DFT results

Formula  Symmetry  Case  Theory  Mean atomic volume [Å³ per atom]  measured
monoclinic VF₅ (vanadium fluoride)  Cc  at 1.5 GPa  MACE-MPA-0+D3(BJ) (machine-learned potential)  15.8  VF5 (Pnma) at ambient pressure: volume = 14.16 Å³/atom (diffraction)
Ti3Sn  Pm-3m  -  HISS  17.8  -
MgGa2Te4  P-42m  -  PBEsol+D3  30.9  -
NaLiCs2S2  C2/m  -  PET-OMAD-S (machine-learned potential)  32.3  -
monoclinic FrRbCuAgTe₂  C2/m  -  HSEsol  33.7  -
tetragonal TaZnAl₂ intermetallic  I4/mmm  -  BEEF-vdW  16.0  -
cubic LiBa₂RuO₆ (lithium barium ruthenium oxide)  Fm3̄m  -  MACE-MPA-0 (machine-learned potential)  13.7  -
tetragonal WPtNi₂ intermetallic  I4̄m2  -  LDA  12.5  -